DFT results

crystal & symmetry & case & method & remark & result & experiment \\
\hline
full-Heusler Ni2HfSn & Fm-3m & - & revPBE & - & volume per atom 15.8 Å³ per atom & volume 15.19 Å³/atom (diffraction) \\
ZrSi2 & Cmcm & - & OFR2 & - & elastic tensor component C$_{33}$ 287 GPa; elastic tensor component C$_{44}$ 106 GPa; elastic tensor component C$_{66}$ 110 GPa & - \\
δ′-Al$_3$Li & Pm$\bar{3}$m & - & RPBE & - & bulk modulus B 62 GPa & - \\
hexagonal Ge$_3$Ti$_5$ & P6$_3$/mcm & - & optB88-vdW & - & volume per atom 16.1 Å³ per atom & volume 16.06 Å³/atom (diffraction) \\
orthorhombic Fe$_4$O$_5$ & Cmcm & - & optB88-vdW & - & volume per atom 9.8 Å³ per atom & volume 9.94 Å³/atom (diffraction) \\
wurtzite BeO & P6$_3$mc & on the r2SCAN structure & PBEsol & on the structure from r²SCAN, of the electrons alone, at long wavelengths & refractive index 1.77; birefringence magnitude 0.0189 & refractive index 1.719 (bromellite (wurtzite type), at 589 nm), size of the birefringence 0.014 (single crystal) \\
monoclinic Cl$_4$Ti & P2$_1$/c & - & optB88-vdW & - & theoretical smallest valence-to-conduction band separation at the same k-point 3.21 eV & - \\
AgTe & Pnma & - & HSE06 & - & theoretical smallest valence-to-conduction band separation at the same k-point 0.83 eV & band gap 0.73 eV (orthorhombic) \\
1T-VSe2 & P-3m1 & - & r²SCAN+D3 & - & length of lattice vector a 3.400 Å; unit-cell parameter c 6.085 Å & a = 3.355, c = 6.134 Å (CdI2 type) \\
Ba2YCu3O7 & Pmmm & - & vdW-DF-cx & - & rigidity modulus μ of the isotropic aggregate 62.8 GPa; aggregate Young's modulus 162 GPa; isotropic Poisson ratio ν 0.291; elastic tensor component C$_{11}$ 234 GPa; elastic tensor component C$_{12}$ 127 GPa; elastic tensor component C$_{13}$ 73.1 GPa & shear modulus 63.09 GPa (powder, 0 K, ultrasonic pulse-echo), Young's modulus 189 GPa (orthorhombic, 300 K, TSMG-textured, AFM force spectroscopy), Poisson's ratio 0.26 \\
BiCu3S3 & P212121 & - & r²SCAN+D4 & - & ΔE$_f$ -0.29 eV per atom & formation enthalpy -209.9 kJ/mol, or -0.3108 eV/atom (powder, 298 K, EMF with solid electrolyte) \\
cubic Br$_6$Rb$_2$Sn & - & on the r2SCAN+rVV10 structure & G0W0 from r²SCAN & - & theoretical band-gap energy 3.51 eV & - \\
anatase O$_2$Ti & - & - & HSE06 & - & theoretical band-gap energy 3.71 eV & band gap 3.2 eV (anatase, bulk) \\
cubic LuPd$_3$ & Pm$\bar{3}$m & - & BLYP & - & ΔE$_f$ -0.92 eV per atom & - \\
cotunnite-type CaH$_2$ & - & - & PET-MAD (a learned potential that was trained on r²SCAN), at its own relaxed structure and not DFT's & - & volume per atom 11.8 Å³ per atom & volume 11.98 Å³/atom (diffraction) \\
hexagonal Sc3In & P63/mmc & - & PBE0 & - & ΔE$_f$ -0.35 eV per atom & - \\
orthorhombic BCr & - & - & vdW-DF2 & - & volume per atom 8.7 Å³ per atom & volume 8.50 Å³/atom (diffraction) \\
monoclinic ZrO2 & P21/c & - & BEEF-vdW, Reuss's bound, as under hydrostatic pressure & - & bulk modulus B 174 GPa & bulk modulus 210 GPa (ZrO2 type, 7-coordinated) \\
diaoyudaoite (Al$_{11}$NaO$_{17}$) & - & - & LDA & - & theoretical band-gap energy 4.73 eV & band gap 6.0 eV (β-alumina) \\
triclinic CuSO$_4$·5H$_2$O & P$\bar{1}$ & - & LAK & - & Cu spin magnetic moment m$_s$ 0.80 μB & - \\
CrSi & P213 & - & SCAN & - & volume per atom 12.2 Å³ per atom & volume 12.33 Å³/atom (diffraction) \\
C14 Fe$_2$Sc & P6$_3$/mmc & - & HSE06 & - & ΔE$_f$ -0.07 eV per atom & - \\
cubic B$_6$Gd & Pm$\bar{3}$m & - & AM05 & - & Gd spin magnetic moment m$_s$ 6.77 μB & ordered moment 6.9 μB (for Gd, by neutron diffraction) \\
cubic OsTe$_2$ & Pa$\bar{3}$ & - & r²SCAN+D4 & - & volume per atom 22.1 Å³ per atom & volume 21.81 Å³/atom (diffraction) \\
L12 FePd3 & Pm-3m & - & HSEsol & - & net magnetization 1.17 μB per atom & saturation moment per atom 1.1 μB (Cu3Au type, polycrystal, atomically ordered, extrapolated to 0 K, magnetisation) \\
Heusler Fe$_2$MnSi & - & - & vdW-DF3-opt2 & - & Fe spin magnetic moment m$_s$ 0.52 μB; Mn spin magnetic moment m$_s$ 2.43 μB & ordered moment 2.3 μB (L2_1 full Heusler, for Mn, neutron diffraction) \\
rock-salt HfN & Fm-3m & - & r²SCAN0 & - & length of lattice vector a 4.512 Å & a = 4.518 Å (fcc) \\
MoSi2-type Hf2Cu & I4/mmm & - & SCAN & - & volume per atom 18.0 Å³ per atom & volume 18.64 Å³/atom (diffraction) \\
α-MoSi$_2$ & - & - & r²SCAN+D4 & - & rigidity modulus μ of the isotropic aggregate 201 GPa; aggregate Young's modulus 465 GPa; isotropic Poisson ratio ν 0.157; elastic tensor component C$_{11}$ 429 GPa; elastic tensor component C$_{12}$ 119 GPa; elastic tensor component C$_{13}$ 96.5 GPa & shear modulus 164.8 GPa (tetragonal, about 95% dense, 5.991 g/cc), Young's modulus 407 GPa (ceramic, 5% porosity), Poisson's ratio 0.17 (298 K, approximate value), C11 417 GPa, C12 115 GPa (C11b, single crystal, 0 K values), C13 87.5 GPa (C11b, single crystal, 0 K values) \\
orthorhombic Ba$_2$InSe$_5$Y & Cmc2$_1$ & - & HSE06 & - & volume per atom 30.4 Å³ per atom & volume 29.37 Å³/atom (153 K, diffraction) \\
σ-AlTa$_2$ & - & - & PBE & - & volume per atom 17.2 Å³ per atom & - \\
tetragonal ordered In$_{0.5}$Al$_{0.5}$P & I$\bar{4}$2d & - & r²SCANh & - & length of lattice vector a 5.677 Å; unit-cell parameter c 11.308 Å & - \\